HSE06 hybrid DFT run on Ge(SeO3)2 [#14] finished: calculated bandgap = 5.83 eV [experimental value: band gap 5.27 eV (powder, optical diffuse reflectance)]